Calculated properties

BaMnFeF₇ (P2₁/c)
functional: r2SCAN+U
cell volume per atom: 13.8 Å³/atom
expt.: volume 13.75 Å³/atom (diffraction)

HgIn2Te4 (P212121)
functional: G0W0 with spin-orbit coupling
theoretical VBM–CBM gap: 1.08 eV
expt.: HgIn2Te4 (phase not stated): band gap 0.9 eV (indirect)

LaTa3O6 (P6322)
functional: HSE06
low-frequency dielectric constant: 13.0

K4ZnMnV4O14 (P42/m)
functional: r2SCAN+U
theoretical VBM–CBM gap: 2.73 eV

GeSeS (110) surface (Cc)
functional: r2SCAN
surface energy: 0.17 J m-2

BaAgHSe (P4/nmm)
functional: r2SCAN
bulk modulus B: 43 GPa

Mo₂N (100) surface (I4₁/amd)
functional: r2SCAN
work function φ: 3.96 eV
expt.: Mo2N (phase not stated): work function 5.33 eV

W₂₃Si₄₄Bi₈As₂ (P4/mmm)
functional: r2SCAN
net spin moment: 0.00 Bohr magnetons per atom

ZnHfN₂ (101̄1) surface (P3m1)
functional: r2SCAN
remark: may be polar
surface energy: 1.71 J m-2

Be₉S₁₀ (C2), temperature: 300
functional: Boltzmann equation in PET-MAD, on a structure that the potential relaxed and DFT didn't
average lattice thermal conductivity at room temperature from the Boltzmann transport equation with a machine-learned potential: 58.64 W/(m·K)
MLIP-BTE lattice thermal conductivity κ_L in the best-conducting direction at room temperature: 69.99 W/(m·K)
smallest principal value of the MLIP-based BTE lattice thermal conductivity tensor at room temperature: 38.38 W/(m·K)
ratio of maximum to minimum directional lattice thermal conductivity at room temperature from the Boltzmann transport equation with a machine learning interatomic potential: 1.82
average lattice thermal conductivity without isotope scattering at room temperature from the Boltzmann transport equation with a machine-learned interatomic potential: 61.78 W/(m·K)
mean relative phonon linewidth at room temperature (BTE, machine-learning potential): 0.37 %

CaAlSi (013) surface (Pnma)
functional: r2SCAN
work function φ: 3.30 eV

CuAs₂ (Pca2₁), temperature: 600, bands: hse06, carriers: electrons, doping: 19
functional: r2SCAN's bands fitted to HSE06's (with spin-orbit coupling)
E_g used (HSE06+SOC): 1.02 eV

chalcopyrite InAlAs₂
functional: r2SCANh
ΔE_f: -0.54 eV/atom

Zr₃Ta₂Ge₃ (0001) surface (P6₃/mcm)
functional: r2SCAN
work function φ: 3.60 eV

Cu₂Be₃Te₄ (114) surface (P4̄m2)
functional: r2SCAN+rVV10
ionization potential (IP): 5.02 eV

Mg3MoN4 (I-42m)
functional: HSE06
net spin moment: 0.00 Bohr magnetons per atom

Hf₂TlC (R3̄m)
functional: r2SCAN
ρ(300 K): 11.8 μΩ cm

ScMoBC (Cmcm)
functional: r2SCAN
logarithmic average phonon frequency ω_log in r2SCAN: 32.2 meV
λ⟨ω²⟩ (r2SCAN): 505 meV²

Ca₂LaNdO₄ (211) surface (Imma)
functional: r2SCAN
surface energy: 0.97 J m-2

Fe₂Zn (Cmcm)
functional: r2SCAN
cell volume per atom: 12.3 Å³/atom

Sc₂GaSi (110) surface (Amm2)
functional: r2SCAN
work function φ: 4.08 eV

ThSn₆Ru₄Te₆ (R3̄)
functional: DD-RSH-CAM with spin-orbit coupling
theoretical DD-RSH-CAM E_g(min. direct) − E_g(fundamental): 0.44 eV

K₃Ba₄Sb₃O (Cmcm)
functional: r2SCAN
net spin moment: 0.00 Bohr magnetons per atom

RbBeP (P6₃/mmc)
functional: r2SCAN+rVV10
cell volume per atom: 22.1 Å³/atom